GdRh3C (Pm-3m): theory against experiment

### Resistivity at 300 K
| source | value | notes |
|---|---|---|
| experiment | 180 μΩ cm | polycrystal, 295 K |
| PBEsol | 22 μΩ cm | calculated |

### Band gap
| source | value | notes |
|---|---|---|
| experiment | 0 eV | metallic, no gap |
| r2SCAN | 0.00 eV | calculated |
| MS-B86bl | 0.00 eV | calculated |
| PBEsol+U+SOC | 0.00 eV | calculated |
| PBEsol | 0.00 eV | calculated |

### Net moment
| source | value | notes |
|---|---|---|
| experiment | 1.402 μB | saturation moment per atom, cubic perovskite, powder, in a saturating field, SQUID magnetometry |
| experiment | 1.368 μB | saturation moment per atom, cubic perovskite, ceramic, 2 K, isothermal magnetisation |
| MS-B86bl | 1.405 μB/atom | calculated |
| PBEsol+U+SOC | 1.394 μB/atom | calculated |
| PBEsol | 1.402 μB/atom | calculated |
| HSE06 | 1.401 μB/atom | calculated |
| r2SCAN | 0 μB/atom | calculated |

### Lattice constant a
| source | value | notes |
|---|---|---|
| experiment | 4.142 Å | cubic perovskite, 300 K, powder XRD |
| experiment | 4.134 Å | cubic perovskite, 13 K, powder XRD |
| PBEsol | 4.135 Å | calculated |